Computed values

SnC2N4 (Pn-3m) by B3PW91 → computed band gap 5.6 eV
ZnBa2H6 (Fmmm) by DFT-HSE06 → computed band gap 2.7 eV
Bi2Sr2Ba2S (I4/mmm) by DD-r2SCANH → computed band gap 1.3 eV
BiTi4Sb3 (R3) by vdW-DF-C09 → computed band gap 0.0 eV
(101) PtNb2 surface (I4/mcm), film thickness 10.0 Å by DFT-HSE06 → computed band gap 0.0 eV; vs experiment: bulk PtNb2 (P42/mnm): band gap 0 eV (a metal, no gap)
NbTi2CN2 (I4mm) by DFT-HSE06 → computed band gap 0.0 eV
YSe2 (P-1) by DFT-r2SCAN → computed band gap 1.8 eV
YRuO3 (Pnma), (001) surface, 5.1 Å film by HSEsol → computed band gap 1.7 eV; vs experiment: bulk YRuO3 (Pnma): band gap 0.07 eV (temperature dependence of resistivity)
(11-20) Cu2RhBa surface (R-3m), film thickness 8.5 Å by rev-vdW-DF2 → computed band gap 0.0 eV
Sn3In2Cd2Sr8Si (Fmm2) by DFT-HSE06 → computed band gap 0.0 eV
(001) ZnNi4O5 surface (Immm), film thickness 7.3 Å by PBEsol+DMFT (remark: not the ground state) → computed band gap 2.7 eV
(110) IrSc2Mg surface (P4/mmm), film thickness 8.8 Å by DFT-HSE06 → computed band gap 0.0 eV
(001) PtCo surface (P4/nmm), film thickness 14.4 Å by DFT-HSE06 → computed band gap 0.0 eV; vs experiment: bulk PtCo (P4/mmm): band gap 0 eV (metallic, no gap)
(110) BiInAg surface (F-43m), film thickness 7.2 Å by HSE03 → computed band gap 0.0 eV
Pt2CoRh6, thin film exposing the (100) face, thickness ≈ 11 Å, indices referred to the ordered cell by HISS → computed band gap 0.0 eV
ScY5SiSe3S2 (Cm) by DFT-PBEsol → computed band gap 0.0 eV